Simulation summary

Within an optimally tuned hybrid with spin-orbit coupling, HfGeBr6 (R-3) is found to have a theoretical band gap of 3.44 eV.
Experimentally, ZnCN2 (I-42d) has a band gap of 4.32 eV (indirect gap). Within r²SCAN+D4, ZnCN2 (zinc cyanamide) (I-42d) is found to have a theoretical band gap of 3.89 eV.
Within r²SCAN+U+rVV10, VO (vanadium monoxide) (Amm2) is found to have a theoretical band gap of 2.08 eV.
ZrTi2S6 (P-31m) was studied in optB86b-vdW, where its theoretical band gap equals 0.18 eV.